## 2H-SiC (P63mc), -0.75% biaxial strain in the (11-20) plane
PBEsol results
E_strain: 2.373 meV per atom
average of the two in-plane principal stresses (tension taken as positive): -4.221 GPa

## Hg2BeSSe2 (P3m1, trigonal)
r2SCAN results
ΔH_f: -0.4 eV per atom

## CaTiNbIr2 (I-4m2, tetragonal)
PET-OMat-S (machine-learned potential) results
Voigt–Reuss–Hill shear modulus: 37.59 GPa
E_Hill: 103.1 GPa
elastic modulus C11: 174.9 GPa
elastic modulus C12: 112.7 GPa
elastic modulus C13: 111.7 GPa
elastic modulus C33: 180.8 GPa

## Cu3Ga2Al (P4/mmm, tetragonal)
HSE06 results
N(E) within ~0.2 eV of E_F: 0.209 states/eV per atom
elastic modulus C11: 114.4 GPa
elastic modulus C12: 109.3 GPa
elastic modulus C13: 71.69 GPa
elastic modulus C33: 206.4 GPa
elastic modulus C44: 62.90 GPa

## BaSrScNbO6 (Cm), +0.5% biaxial strain in the (001) plane
r2SCAN results
cell volume per atom: 14 Å^3/atom

## MnIr (Pmma, orthorhombic)
HSE06 results
remark: not the ground state; doubtful
cell volume per atom: 12 Å^3/atom
experimental value: MnIr (P4/mmm): volume = 13.53 Å³/atom (diffraction)

## SnWMoS6 (Cm, monoclinic), +1% uniaxial strain along [010]
HSE06+D3(BJ) results
calculated smallest direct gap: 1.005 eV

## ordered Rb1.5Na1.5As (R-3m, rhombohedral)
PBEsol results
incompressibility: 12 GPa

## NbIrP (P-62m, hexagonal)
HSE06 results
ΔH_f: -0.9 eV per atom

## RbCu3TeSe (P3m1, trigonal)
HSE06 results
cell volume per atom: 31 Å^3/atom

## MgCdZn4Se2Te4 (C222, orthorhombic), +2.4% shear strain between [100] and [010]
HSE06 results
calculated energy band gap: 2.0 eV

## Hf2ZrSe4Te2 (P3m1), at 2 GPa
rVV10 results
remark: without LO-TO splitting
top zone-centre optical mode: 241 cm^-1

## KBaSeI (P4/mmm, tetragonal)
r2SCAN results
ΔH_f: -2.0 eV per atom

## MnNi3S4 (P-43m, cubic)
MACE-MPA-0 (machine-learned potential) results
lowest q = 0 optical phonon frequency ν_opt (minus sign if imaginary): 78.14 cm^-1

## TiPtAuAg (I-4m2, tetragonal)
PBEsol results
remark: without LO-TO splitting
top zone-centre optical mode: 218 cm^-1

## BeZnSnPbP4 (I-4, tetragonal)
HSE06 results
calculated energy band gap: 1.0 eV